First-principles data

When ε1-Cu3Ge is calculated with r2SCAN meta-GGA, the ΔEf is 0.01 eV/atom.
When AsKSe2 [Ama2, No. 40] is calculated with r²SCAN+rVV10, the ΔEf is -0.68 eV/atom.
When AlBaFSi [P3m1, No. 156] is calculated with r²SCAN+rVV10, the ΔEf is -1.71 eV/atom.
We ran r²SCAN+rVV10 on CsFI [I4/mmm, No. 139] and found that its ΔEf is -1.97 eV/atom.
When Al2PbS4 [I422, No. 97] is calculated with r²SCAN+rVV10, the ΔEf is -1.10 eV/atom.
When BaBiSr [I4/mmm, No. 139] is calculated with r²SCAN+rVV10, the ΔEf is -1.02 eV/atom.
We ran r²SCAN+rVV10 on Li2B2O5 [P21212] and found that its ΔEf is -2.08 eV/atom.
When gamma-N4Si3 [Fd-3m, No. 227] is calculated with HSE06 hybrid DFT, the ΔEf is -1.05 eV/atom. As measured, it has a formation enthalpy of -776 kJ/mol (powder, oxide melt drop solution calorimetry).
When Ga3Mg [Pm-3m, No. 221] is calculated with DFT (PBE), the ΔEf is -0.09 eV/atom.
We ran r2SCAN meta-GGA on N2PdSc2 [I4/mmm, No. 139] and found that its ΔEf is -1.66 eV/atom.
When Na2BaNiSi3 [Cmcm] is calculated with r²SCAN+rVV10, the ΔEf is -0.26 eV/atom.
We ran r2SCAN meta-GGA on GeKS4Tb [P21, No. 4] and found that its ΔEf is -1.47 eV/atom.
When InNaS2 [R-3m, No. 166] is calculated with r2SCAN meta-GGA, the ΔEf is -1.11 eV/atom.
When B4CaMo [P6/mmm, No. 191] is calculated with r2SCAN meta-GGA, the ΔEf is -0.39 eV/atom.
We ran r2SCAN meta-GGA on AgGeInSe4 [I-4, No. 82] and found that its ΔEf is -0.43 eV/atom.
When CuRb2S4Ta [Fddd, No. 70] is calculated with r2SCAN meta-GGA, the ΔEf is -1.28 eV/atom.